How well do first-principles methods describe Ba2Mn2Bi2O (P63/mmc)?

Volume
- calculated, r²SCAN+rVV10: 28.33 Å³/atom
- calculated, r2SCAN: 28.9 Å³/atom
- experiment: 28.68 Å³/atom (diffraction)